{"formula": "CsMoNbO6", "sg": "Cc", "xc": "r2SCAN", "maximum IR mode intensity [km/mol per formula unit]": 1672, "summed intensity of all IR-active modes per unit volume [km/mol per Å³]": 118.96, "fraction of the total IR intensity in the strongest line [%]": 10, "ω_max(Γ) without LO-TO splitting [cm^-1]": 946}
{"formula": "AcN3Zn3", "sg": "P6_3/m", "xc": "r2SCAN", "high-frequency dielectric constant ε∞ (r2SCAN)": 6.78}
{"formula": "Br2Ca2S", "sg": "R-3m", "xc": "r2SCAN+rVV10", "remark": "or more", "electron effective mass in the heaviest direction [mₑ]": 50}
{"formula": "BaO8SnV2", "sg": "C2/m", "xc": "r2SCAN", "volume per atom [Å³ per atom]": 15.8}
{"formula": "AsSeZr", "sg": "P4/nmm", "xc": "r2SCAN", "calculated bandgap energy [eV]": 0.00}
{"formula": "Ti2AuIn", "sg": "I4/mmm", "xc": "r2SCAN", "formation enthalpy [eV per atom]": -0.40}
{"formula": "PbZrCl2", "sg": "P-3m1", "xc": "r2SCAN+rVV10", "width of the transparency window above the lowest plasmon [eV]": 0.00, "energy width of the hyperbolic regime [eV]": 0.96, "chroma C*": 13, "CIELAB lightness": 71, "colour coordinate a*": -3, "b*": -13}
{"formula": "HRbS", "sg": "P2_1/m", "xc": "r2SCAN+rVV10", "ρ_calc [g/cm^3]": 2.56, "formation energy with respect to competing phases [meV per atom]": 13, "E_coh per atom [eV per atom]": 3.00}
{"formula": "Ag3F3MoO3", "sg": "R3", "xc": "r2SCAN", "ρ_calc [g/cm^3]": 6.28, "formation energy with respect to competing phases [meV per atom]": -28, "E_coh per atom [eV per atom]": 4.12}
{"formula": "Ba2AuBi", "sg": "Fm-3m", "case": "carriers: holes", "xc": "a thermal average over PBEsol's bands (fitted to HSE06's, with spin-orbit coupling)", "hole conductivity effective mass (HSE06 bands) [mₑ]": 0.202}
{"formula": "CFKO3Zn", "sg": "P-6c2", "xc": "at 0 K, r2SCAN", "largest linear electro-optic coefficient at constant strain [pm/V]": 0.98, "highest ratio of constant-strain n³r to relative permittivity along the field [pm/V]": 0.64, "clamped n³r along the optimal direction [pm/V]": 4.1}
{"formula": "BiLiS2", "sg": "R-3m", "xc": "r2SCAN", "remark": "without LO-TO splitting", "highest Γ-point phonon frequency [cm^-1]": 268}
{"formula": "CaGeAs", "sg": "Cmcm", "xc": "r2SCAN, from the optical spectrum", "free-carrier plasma energy [eV]": 4.24}
{"formula": "PRhS", "sg": "Pca2_1", "xc": "HSE06", "formation enthalpy [eV per atom]": -0.98}
{"formula": "H2Mg", "sg": "P-3m1", "experimental value": "H2Mg (α, rutile, P42/mnm): formation enthalpy -73.2 kJ/mol", "xc": "r2SCAN", "formation enthalpy [eV per atom]": -0.19}
{"formula": "CaIn2Mg", "sg": "Fm-3m", "xc": "PBEsol", "ρ_calc [g/cm^3]": 4.98, "density of states at the Fermi level [per eV per atom]": 0.28}
{"formula": "AlCl6Hg2Li", "sg": "P1", "xc": "PBEsol", "formation enthalpy [eV per atom]": -1.24}
{"formula": "PtTl2", "sg": "I4/mcm", "xc": "r2SCAN", "formation enthalpy [eV per atom]": -0.11}
{"formula": "NbReO6", "sg": "R3", "xc": "r2SCAN+rVV10", "volume per atom [Å³ per atom]": 13.0}
{"formula": "RbSr2LaF8", "sg": "I4/mmm", "case": "temperature: 300, mass of: Rb, mass: 204.0", "xc": "Boltzmann equation in PET-MAD, on a structure that the potential relaxed and DFT didn't, with Rb's mass set to 204", "MLIP-BTE ⟨κl⟩ at 300 K with one element assigned a different mass [W/m·K]": 3.17, "phonon thermal conductivity κph in the best heat-conducting direction at 300 K with the mass of one atomic species altered (Boltzmann transport, machine learning interatomic potential) [W/m·K]": 3.22, "phonon thermal conductivity κph in the lowest-κ direction at 300 K, from the Boltzmann equation with an ML potential and a modified mass for one element [W/m·K]": 3.08, "lattice thermal conductivity anisotropy ratio κ_max/κ_min at 300 K (BTE, machine-learned potential, one element's mass changed)": 1.04, "MLIP-BTE mean phonon thermal conductivity κph at 300 K with no isotopic disorder and the atomic mass of one element replaced [W/m·K]": 3.18, "average fractional linewidth Γ/ω at T = 300 K from the ML-potential phonon BTE with a fictitious mass for one atomic species [%]": 3.6}
{"formula": "Ag2F12InSc", "sg": "P-1", "xc": "r2SCAN+rVV10", "magnetic moment [μB/atom]": 0.00}
{"formula": "K2Nb3Br9", "sg": "C2/m", "xc": "HSE06", "calculated bandgap energy [eV]": 1.43}
{"formula": "BaSiN2", "sg": "Cmce", "experimental value": "optical gap 4.1 eV (roughly, at an unstated temperature)", "xc": "HSE06", "calculated bandgap energy [eV]": 4.14}
{"formula": "Al2LiOs", "sg": "Fm-3m", "xc": "r2SCAN", "ρ_calc [g/cm^3]": 7.69, "formation energy with respect to competing phases [meV per atom]": 53, "E_coh per atom [eV per atom]": 4.64, "density of states at the Fermi level [per eV per atom]": 0.35}
{"formula": "Li2O6PbTe", "sg": "R3", "case": "element: Te", "xc": "PBEsol, harmonic", "lowest Γ-point optical phonon frequency (PBEsol, negative if imaginary) [cm^-1]": 143, "GGA-PBEsol frequency of the top Gamma-point phonon excluding the LO shift [cm^-1]": 690, "minimum phonon wavenumber over wave vectors that double the unit cell (DFT-PBEsol, negative when imaginary) [cm^-1]": 75, "PBEsol frequency of the most unstable phonon mode (negative, or 0 if no mode is unstable) [cm^-1]": 0, "highest phonon frequency calculated with PBEsol [cm^-1]": 716, "⟨ωph⟩ from PBEsol [cm^-1]": 357}
{"formula": "Ge2As2Se5", "sg": "P-3m1", "case": "gap: HSE06, wavelength: 589, thickness: 500", "xc": "an independent-particle absorption spectrum with spin-orbit coupling (r2SCAN, with HSE06's shift)", "calculated SOC-included offset of the absorption edge above Eg [eV]": 0.02, "SOC-included refractive index at a wavelength of 589 nm": 5.34, "double refraction at a wavelength of 589 nm with spin-orbit effects included": 1.452}
{"formula": "BaCdHSb", "sg": "P3m1", "xc": "r2SCAN with independent particles and r2SCAN's gap", "high-frequency dielectric constant ε∞ in the independent-particle approximation": 10.21, "variation of the optical absorption onset with polarisation [eV]": 0.27}
{"formula": "YGe2OBr3", "sg": "P-3m1", "xc": "r2SCAN", "magnetic moment [μB/atom]": 0.00}
{"formula": "KS8Ti4", "sg": "I4/m", "xc": "r2SCAN+rVV10", "calculated bandgap energy [eV]": 0.00}
{"formula": "Cl2CsLi", "sg": "P4/nmm", "xc": "r2SCAN, of the electrons alone, at long wavelengths", "index of refraction (n)": 1.593, "birefringence": 0.019}
{"formula": "Na4Te3", "sg": "R-3m", "xc": "r2SCAN+rVV10", "ρ_calc [g/cm^3]": 3.51, "formation energy with respect to competing phases [meV per atom]": 31, "E_coh per atom [eV per atom]": 2.65}
{"formula": "Ca2MgN2", "sg": "Cmc2_1", "xc": "r2SCAN", "volume per atom [Å³ per atom]": 14.8}